r2SCAN gives BiPd$_6$Hf in P4/mmm an electron occupation of the 5d subshell per hafnium atom of 2.7, a band center ε_5d − E$_F$ of occupied Hf states of -3.64 eV, an electron occupation of the 4d subshell per palladium atom of 9.3, a band center ε_4d − E$_F$ of occupied Pd states of -3.30 eV, an electron occupation of the 6s subshell per bismuth atom of 1.7 and a band center ε_6s − E$_F$ of occupied Bi states of -11.58 eV. r2SCAN gives Sn$_3$Mg$_2$Y in Cmmm an atomic volume of 24.2 Å³ per atom. r2SCAN+rVV10 predicts that Y(HSeO$_3$)(SeO$_3$)·2H$_2$O in P2$_1$2$_1$2$_1$ has an atomic volume of 11.2 Å³ per atom. As measured, it has a volume of 11.44 Å³/atom (120 K, diffraction). r2SCAN predicts that FeAs$_4$ in C222$_1$ has an E$_{hull}$ of 30 meV/atom, an atomization energy per atom of 3.28 eV per atom and a crystallographic density D$_x$ of 6.73 g/cm³.